Computed values

Q: What does r²SCAN give for Ga₃In₂P₅ (space group R3m)?
A: The atomic volume is 22.4 Å³ per atom.

Task: estimate the GGA-PBEsol result for ScInN2 (space group C2/m).
Answer: atomic volume 11.9 Å³ per atom

Task: estimate the PBE+D3(BJ) result for VHf₃S₈ (space group P2/m) (+2% uniaxial strain along [010]).
Answer: atomic volume 20.6 Å³ per atom

Task: estimate the PET-OMAD-S+D3(BJ) (machine-learned potential) result for PtKCsF₆ (space group F4̄3m).
Answer: atomic volume 17.4 Å³ per atom

Q: What does SevenNet-0 (machine-learned potential) give for PbZnSSe (space group R3m) (remark: doubtful: it relaxed to a cell whose proportions differ from the given one's by over 8%)?
A: The atomic volume is 26.0 Å³ per atom.

Task: estimate the r²SCAN result for rock salt ZrN.
Answer: atomic volume 12.1 Å³ per atom
Measurements on it find a volume of 11.99 Å³/atom (diffraction).

Task: estimate the GFN1-xTB (tight binding) result for h-BN (space group P63/mmc).
Answer: atomic volume 9.2 Å³ per atom
When BN (P63/mmc) is measured, the volume is 9.04 Å³/atom (diffraction).

Task: estimate the CHGNet 0.3.0+D3(BJ) (machine-learned potential) result for Al₄TeSe₂S (space group P3m1) (+1.5% biaxial strain in the (0001) plane).
Answer: atomic volume 24.1 Å³ per atom

Q: What does PET-OMat-S (machine-learned potential) give for L12 Rh₃Nb?
A: The atomic volume is 14.8 Å³ per atom.
When it is measured, the volume is 14.43 Å³/atom (diffraction).

Q: What does GGA-PBEsol give for LiCuB2C2 (space group Imm2)?
A: The atomic volume is 8.0 Å³ per atom.

Task: estimate the PBEsol+D3(BJ) result for Sn₂CO₆ (space group C222).
Answer: atomic volume 16.1 Å³ per atom

Q: What does GGA-PBEsol give for half-Heusler PtScSb?
A: The atomic volume is 20.9 Å³ per atom.

Q: What does rev-vdW-DF2 give for WNbS₃Se (space group P3m1)?
A: The atomic volume is 19.2 Å³ per atom.

Task: estimate the WC result for Ga3P2As (space group P3m1).
Answer: atomic volume 21.4 Å³ per atom

Q: What does EAM (force field) give for CoFe₄ (space group Fmmm) (+1% biaxial strain in the (001) plane)?
A: The atomic volume is 11.7 Å³ per atom.

Q: What does GGA-PBEsol give for CdCu₂SiSe₄ (space group I4̄)?
A: The atomic volume is 22.1 Å³ per atom.

Q: What does GGA-PBEsol give for ZnGeN₂ (space group R3m) (+0.8% biaxial strain in the (0001) plane)?
A: The atomic volume is 11.7 Å³ per atom.
Experiment gives unstrained ZnGeN2 (Pna21) a volume of 11.40 Å³/atom (diffraction).

Q: What does PET-OMat-S (machine-learned potential) give for AuAgSn2In2 (space group P-6m2)?
A: The atomic volume is 24.3 Å³ per atom.

Q: What does GGA-PBEsol give for cinnabar-type HgTe?
A: The atomic volume is 30.0 Å³ per atom.
Experiment gives HgTe (F-43m) a volume of 34.01 Å³/atom (diffraction).

Q: What does GGA-PBEsol give for AlCu₂Ag (space group Imm2) (-2.4% uniaxial strain along [001])?
A: The atomic volume is 13.4 Å³ per atom.

Task: estimate the GGA-PBEsol result for CoFeLu₂C₂ (space group Pmmm) (+1.2% biaxial strain in the (100) plane).
Answer: atomic volume 14.1 Å³ per atom

Task: estimate the PET-OMAD-S (machine-learned potential) result for Si₂GeSn (space group P4̄m2).
Answer: atomic volume 24.0 Å³ per atom

Q: What does r²SCAN give for Al₃InAs₄ (space group Amm2) (-0.5% biaxial strain in the (010) plane)?
A: The atomic volume is 24.0 Å³ per atom.

Q: What does vdW-DF-cx give for tiemannite (HgSe)?
A: The atomic volume is 29.3 Å³ per atom.
Measurements on it find a volume of 28.07 Å³/atom (diffraction).

Q: What does MACE-MPA-0 (machine-learned potential) give for TaW (space group Cmmm)?
A: The atomic volume is 17.0 Å³ per atom.

Q: What does GGA-PBE give for Sn₆Mn₆Mg (space group P6/mmm) (spins ferromagnetic)?
A: The atomic volume is 17.7 Å³ per atom.

Task: estimate the PBE+D3 result for ZnCdTe₂ (space group R3m) (-3.6% biaxial strain in the (0001) plane).
Answer: atomic volume 30.4 Å³ per atom

Q: What does PBE+D3(BJ) give for Mo₃WS₇Te (space group P3m1)?
A: The atomic volume is 18.1 Å³ per atom.

Task: estimate the PBE+D3(BJ) result for BiSbTe3 (space group P21/m).
Answer: atomic volume 32.9 Å³ per atom

Task: estimate the r²SCAN result for Sc2Si2O7 (space group P21/m).
Answer: atomic volume 11.2 Å³ per atom
In the lab, Sc2Si2O7 (C2/m) shows a volume of 11.47 Å³/atom (diffraction).

Task: estimate the rigid-ion Morse (force field) result for Zr₂SrBaO₆ (space group Amm2) (remark: doubtful).
Answer: atomic volume 14.6 Å³ per atom

Task: estimate the GGA-PBEsol result for LiSbS₂ (space group P4/mmm).
Answer: atomic volume 19.4 Å³ per atom